Calculated properties

formula; symmetry; case; functional; remark; highest zone-center phonon [cm-1]; experiment
Ag2F3Rb; #71; -; LDA; without LO-TO splitting; 333; -
CGe3; #166; biaxially strained by +0.8% in the (0001) plane; PBEsol; without LO-TO splitting; 632; -
Ti4RhAu3; I4/mmm; -; SevenNet-0 (machine-learned potential); without LO-TO splitting; 208; -
AuP3Si2; #44; -; MACE-MPA-0 (machine-learned potential); without LO-TO splitting; 404; -
MgSe2Te2Zn3; #156; biaxially strained by -1.2% in the (0001) plane; vdW-DF2; without LO-TO splitting; 279; -
RhScSi; #189; -; SevenNet-l3i5 (machine-learned potential); without LO-TO splitting; 346; -
YRh2NiB; P4/mmm; -1% uniaxial strain along [100]; PBEsol; without LO-TO splitting; 573; -
CaMgPt2Sr; #44; fixed SrCaPt2Ga cell; r2SCAN; without LO-TO splitting; 334; -
iron thiochromite; #12; at 6 GPa; PBEsol; without LO-TO splitting; 468; FeCr2S4 (cubic spinel, Fd-3m) at ambient pressure: highest zone-centre phonon = 380 cm⁻¹ (single crystal, FIR reflectivity)
AuInNiSn; #156; -; MACE-MPA-0 (machine-learned potential); without LO-TO splitting; 196; -
MoTi5; #65; fixed V5Mo cell; PET-OMat-S (machine-learned potential); without LO-TO splitting; 315; -
B3GaN4; #156; -; MACE-MPA-0 (machine-learned potential); without LO-TO splitting; 1157; -